compound	symmetry	system	method	remark	result	observed
hexagonal Cs1 P1 Zn1	No. 187	-	PET-OMat-S+D3(BJ) (machine-learned potential)	-	bulk modulus 36 GPa	-
rhombohedral As2 Ga5 N3	No. 160	+1% biaxial strain parallel to (10-10)	DFT (r2SCAN)	-	lowest optical phonon at the zone centre (negative if imaginary) 51.17 cm⁻¹	-
PSF3	Pmn21	at 0.5 GPa	PBEsol+D3	-	theoretical band gap 4.1 eV	-
orthorhombic Ga1 Sc2 Zr1	No. 47	-	hybrid DFT (HSE06)	doubtful: it includes the strain energy of another functional's geometry	formation energy -0.2 eV/atom	-
tetragonal Al4 Bi3 Ga2 P3	No. 115	-	DFT (r2SCAN)	-	volume 26 Å³/atom	-
anatase TiO2	I41/amd	-	DFT (PBEsol)	-	bulk modulus 190 GPa	bulk modulus = 179 GPa (anatase, single crystal, 298 K, high-pressure single-crystal X-ray diffraction)
cubic Al1 Ca3 N1	No. 221	-	DFT-LDA	-	bulk modulus 56 GPa	-
tetragonal Ag1 Au5 Si1	No. 123	-	hybrid DFT (HSE06)	-	theoretical band gap 0.0 eV	-
tetragonal In1 Pt1 Ru2	No. 139	-	SG4	-	volume 15 Å³/atom	-
delafossite PdCoO2	No. 166	[11-20]–[0001] shear strain: +2.4%	PET-OMat-S (machine-learned potential)	-	energy relative to the unstrained cell 1.064 meV/atom; shear stress 1.314 GPa	-
tetragonal Co2 Mg1 Mn1	No. 123	-	DFT (r2SCAN)	-	net magnetic moment 1.0 μB/atom	-
rhombohedral Ga4 Mg1 O8 Zn1	No. 160	-	hybrid DFT (HSE06)	-	theoretical smallest direct gap 4.031 eV	Zn0.5Mg0.5Ga2O4 (alloy, spinel, Fd-3m): optical gap = 4.75 eV (single crystal, 298 K, direct, from α² extrapolation, optical absorption)
hexagonal Ag2 Rb2 Se1 Te1	No. 187	-	PET-OMAD-S (machine-learned potential)	-	elastic constant C44 12.21 GPa; Poisson's ratio (Hill average) 0.259; longitudinal speed of sound in a polycrystal 3.043 km/s; transverse speed of sound in a polycrystal 1.735 km/s; elastic Debye temperature 182.5 K	-
trigonal Ga1 O6 Sc3	No. 164	fixed Sc3InO6 cell	GW (G₀W₀@HSE06)	-	theoretical smallest direct gap 4.182 eV	-
rhombohedral Be1 Cd2 S4 Zn1	No. 160	-	PET-OMAD-S (machine-learned potential)	-	lowest optical phonon at the zone centre (negative if imaginary) 34.84 cm⁻¹; mean lattice thermal conductivity at 300 K 4.523 W/(m K); lattice thermal conductivity across the c axis at 300 K 5.403 W/(m K); lattice thermal conductivity along the c axis at 300 K 2.765 W/(m K); mean lattice thermal conductivity at 300 K with a single isotope of each element 4.681 W/(m K)	-
wurtzite beryllium oxide	-	+1% biaxial strain parallel to (10-10)	WC	-	theoretical band gap 7.4 eV	unstrained BeO (P63mc): band gap = 10.6 eV
rhombohedral Ca1 S1 Sr1 Te1	No. 160	-	WC	-	hole mass (harmonic mean over directions) 0.403 m_e	-
cubic Ca3 Mg1 Se4	No. 221	-	DFT-LDA	-	volume 23 Å³/atom	-
trigonal Lu1 O6 Y3	No. 156	fixed La3LuO6 cell	DD-RSH-CAM	-	theoretical band gap 6.2 eV	-
hexagonal C1 Ti6 Zn2	No. 189	-	hybrid DFT (HSE06)	-	formation energy -0.2 eV/atom	-
tetragonal PTO	-	[100]–[001] shear strain: +3.6%	DFT-LDA	-	energy relative to the unstrained cell 3.690 meV/atom; shear stress 2.955 GPa	-
tetragonal As1 In4 P2 Sb1	No. 115	-	DFT (PBEsol)	-	bulk modulus 56 GPa	-
HfTaInAl	P4mm	-	DFT (PBEsol)	-	volume 19 Å³/atom	-
cubic Ca1 O8 Sc4 Sr1	No. 216	+1.5% biaxial strain parallel to (110)	DFT (PBEsol)	-	theoretical band gap 3.6 eV	-